Calculated properties

- Co4Ge3SiV4 (space group P-43m), at 8 GPa: DFT (r2SCAN) lowest optical phonon at the zone centre (negative if imaginary) 161.3 cm⁻¹
- ordered Si0.5Ge0.375Sn0.125 (space group Cm), -3% biaxial strain in the (001) plane, other dimensions held: hybrid DFT (HSE06) (remark: doubtful) calculated smallest direct gap 0.750 eV
- CoMo (space group P4/mmm), -1% biaxial strain in the (001) plane: DFT (PBEsol) volume 12 Å³/atom
- Br6Pb2V (space group C2/m), on the lattice of VPb2I6: rVV10 (remark: without LO-TO splitting) highest zone-center phonon 214 cm-1
- Nb2S8SnTi (space group P-1): PET-MAD-S 1.6 (machine-learned potential) (remark: doubtful: it includes the strain energy of another functional's geometry) formation energy -1.1 eV/atom
- BiS4Sb3Te2 (space group Cm), -2% uniaxial strain along [010]: rVV10 calculated band gap 0.6 eV
- BiIn4Ni4Sb3 (space group P-43m): HSE03 calculated band gap 0.0 eV
- GaInYZr (space group F-43m): DFT (LDA) density of states within about 0.2 eV of the Fermi level 1.195 states/eV per atom, mean Fermi velocity 2.996 10⁵ m/s
- GeMoSi (space group P3212), -0.75% biaxial strain in the (0001) plane: hybrid DFT (HSE06) strain normal to the (0001) plane 0.459 %
- GaTaO4 (gallium tantalate) (space group F-43m): WC (remark: without LO-TO splitting) highest zone-center phonon 1037 cm-1
- ZnNi2AuN (space group P4/mmm), on the lattice of MgNi2AuN: hybrid DFT (HSE06) magnetic moment 0.2 μB/atom
- Pt4Zn (space group I4/m): hybrid DFT (HSE06) volume 15 Å³/atom
- YZrIn4 (space group F-43m): DFT (r2SCAN) (remark: without LO-TO splitting) highest zone-center phonon 240 cm-1
- fergusonite lutetium niobate (space group C2/c), +2% biaxial strain in the (001) plane: PET-MAD-S 1.6 (machine-learned potential) energy relative to the unstrained cell 6.121 meV/atom, mean in-plane stress, positive in tension 3.798 GPa
- PbSbTe3 (space group P21/m): DFT (LDA) bulk modulus 45 GPa
- SrMg2SnSi (space group I4mm): DFT (LDA) formation energy -0.4 eV/atom
- SnSr2 (space group Fm-3m), at 2 GPa: PET-MAD-S 1.6 (machine-learned potential) volume 40 Å³/atom [lab value: SnSr2 (Pnma) at ambient pressure: volume = 37.94 Å³/atom (diffraction)]
- Mg2Sn2GeO8 (space group C2): hybrid DFT (HSE06) calculated band gap 4.4 eV
- AuClCs2I2Rb2 (space group P2/m): DFT (PBEsol) transverse speed of sound in a polycrystal 1.129 km/s, elastic Debye temperature 104.7 K
- chalcopyrite zinc germanium nitride: DFT (r2SCAN) calculated smallest direct gap 2.021 eV [lab value: ZnGeN2 (Pna21): band gap = 3.2 eV (powder, diffuse reflectance at room temperature)]
- Hf4VMo3Ga4 (space group I-42m): PET-OMat-S (machine-learned potential) shear modulus (Hill average) 42.19 GPa, Young's modulus (Hill average) 115.8 GPa, highest zone-centre vibration of the computed cell 259.3 cm⁻¹, energy of mixing from HfVGa and HfMoGa in the P4/nmm structure -15.55 meV/atom, Poisson's ratio (Hill average) 0.373, longitudinal speed of sound in a polycrystal 4.438 km/s
- Ag4NiRh (space group I422): DFT (r2SCAN) volume 16 Å³/atom
- ordered Sn0.125Si0.875 (space group Pmm2), at 0.5 GPa: DFT (PBEsol) lowest optical phonon at the zone centre (negative if imaginary) 72.87 cm⁻¹, mean lattice thermal conductivity at 300 K 34.58 W/(m K), mean lattice thermal conductivity at 300 K with a single isotope of each element 37.00 W/(m K)
- cubic perovskite magnesium metastannate: DFT (r2SCAN) (remark: doubtful: two programs disagree under PBEsol) calculated band gap 1.7 eV [lab value: MgSnO3 (phase not stated): optical gap = 3.38 eV (film, direct allowed, spray-deposited from 1:1 Mg:Sn solution, annealed at 500 C, Tauc plot)]